Simulation summary

Formula; Symmetry; Case; experimental value; Method; Result
TiSb; P213; -; -; DFT (r2SCAN); "density ρ 7.18 g/cm^3; atomization energy per atom 4.15 eV per atom; electronic DOS g(E_F) 0.528 per eV per atom"
GaCrSe₃; Pnma, no. 62; -; -; DFT (r2SCAN); calculated E_g (direct) 1.48 eV
Pd₅AlGe (100); P4/mmm, no. 123; -; -; DFT (r2SCAN); r2SCAN molecular adsorption energy of H₂S -0.75 eV
PtAsP (110); P2₁3, no. 198; -; -; DFT (r2SCAN); surface energy γ 1.67 J/m2
Nd₁₀In₃Te₃; P6̄2m, no. 189; -; -; r2SCAN+rVV10; "equilibrium crystal shape (ECS) elongation 1; ECS flatness 1.17; surface area fraction of the dominant form on the equilibrium crystal shape 33 %; average surface energy of the equilibrium crystal shape 0.99 J/m2; formation energy of a 5 nm nanoparticle -0.666 eV per atom; equilibrium crystal shape (ECS) sphericity Ψ 0.95"
SiAs2Se4; Cm; -; -; rev-vdW-DF2; "density ρ 5.23 g/cm^3; decomposition energy ΔE_d (compound minus competing phases) 139 meV/atom"
CdZn₂O₃; Cc, no. 9; -; -; r2SCAN, averaged at 300 K, over all directions; direction-averaged hole mass 1.71 m₀
HfTaGe; I4/mmm, no. 139; -; -; r2SCAN+rVV10; V/N 18.1 A^3/atom
Sr2HfO4; P42/ncm; Y on Hf's site; -; r2SCAN, against HSE06's band edges; "acceptor charge transition level referenced to the VBM 1.21 eV; deepest defect level measured from the nearest band edge 1.21 eV"
Cu₆ScO₈; Fm3̄m, no. 225; -; -; DFT (r2SCAN); "maximum atomic magnetic moment μ_max 0.54 Bohr magnetons; net magnetization 0.06 T; unsigned degree of spin polarisation at E_F 3 %; ferromagnetic stabilization energy relative to the lowest competing magnetic order -53 meV per magnetic atom"
LiCuIn₂Te₄; I4̄, no. 82; -; -; HSE06+D3; V/N 29.8 A^3/atom
Pt2AlCrO8; Immm; -; -; r2SCAN+U; "density ρ 8.24 g/cm^3; decomposition energy ΔE_d (compound minus competing phases) 9 meV/atom; electronic DOS g(E_F) 0.36 per eV per atom"
Tl₆SnBr₈; R3̄, no. 148; -; -; r2SCAN+rVV10; V/N 34.8 A^3/atom
BaPd2S4; P21/m; -; -; DFT (r2SCAN); K_0 52 GPa
CaHf₂Ir₃ (001); P4/mmm, no. 123; -; -; DFT (r2SCAN); electron work function 1.90 eV
Ti2Ni3Cu3; R32; (10-10) surface; -; the study of adsorption in BEEF-vdW (on RPBE's structures); "Bayesian error estimate for the OH adsorption energy (BEEF-vdW) 0.25 eV; Bayesian error estimate σ for the adsorption energy of chlorine (BEEF-vdW) 0.16 eV; standard deviation of E_ads(Cl) − E_ads(OH) over the BEEF-vdW ensemble 0.15 eV"
MgB₉N; R3̄m, no. 166; carbon on the nitrogen site (C_N); -; the study of a defect (r2SCAN, along one configuration coordinate); "defect electron-phonon coupling strength (Huang-Rhys S) 4.5; width of the acceptor-related luminescence band at room temperature 0.46 eV"
Zr₅O₂; C2/c, no. 15; -; -; DFT (r2SCAN); formation energy per atom -1.71 eV per atom
MgZn₃Se₄; P4̄3m, no. 215; -; -; DFT (r2SCAN); ε_elec from r2SCAN 5.78
Bi₁₄WO₂₄; P1, no. 1; -; -; r2SCAN with spin-orbit coupling; "overall weight of one spin axis in the CB-edge spin texture with the r2SCAN meta-GGA 70 %; valley splitting energy at the top of the valence band with the r2SCAN meta-GGA 0.000 meV"
Zr₄CoCu (100); I422, no. 97; -; -; DFT (r2SCAN); surface energy γ 1.83 J/m2
Y8GaAl7O24; P-1; -; -; DFT (r2SCAN); "density ρ 5.47 g/cm^3; decomposition energy ΔE_d (compound minus competing phases) 8 meV/atom; atomization energy per atom 6.78 eV per atom"
HfTi₂N; C222₁, no. 20; -; -; DFT (r2SCAN); "modulus of elasticity in shear 91 GPa; modulus of elasticity 232 GPa"
GaAlN₂; Pna2₁, no. 33; -; -; r2SCAN+rVV10; "density ρ 4.78 g/cm^3; decomposition energy ΔE_d (compound minus competing phases) 2 meV/atom; atomization energy per atom 5.29 eV per atom"
Gd₃ONSe₂; C2/m, no. 12; -; -; DFT (r2SCAN); K_0 75 GPa
beta-CdP₂; P4₃2₁2, no. 96; -; -; derived from a search for surface states (r2SCAN); bulk bandgap retention at the surface with a semilocal functional 100 %
AgZn₂AlSe₄; I4̄, no. 82; -; -; DFT (r2SCAN); net spin moment 0.00 μB/atom
Sr₅P₈; C2/m, no. 12; -; -; the study of doping limits (r2SCAN, against HSE06's band edges); "n-type Fermi-level pinning position below the conduction band edge -0.14 eV; lowest Fermi level attainable by p-type doping, referenced to the VBM 0.01 eV; minimum of the electron and hole doping limits -0.14 eV"
C₆H₄SBr₂; P2₁/c, no. 14; -; -; r2SCAN+rVV10; "density ρ 2.46 g/cm^3; decomposition energy ΔE_d (compound minus competing phases) 248 meV/atom; atomization energy per atom 4.63 eV per atom"
Nb₃C; Pmmn, no. 59; -; -; DFT (r2SCAN); net spin moment 0.00 μB/atom
zavaritskite (BiOF); P4/nmm, no. 129; -; volume 14.66 Å³/atom (diffraction); DFT (r2SCAN); V/N 14.5 A^3/atom
Li2CdGeSe4; Pmn21; -; -; r2SCAN+rVV10; net spin moment 0.00 μB/atom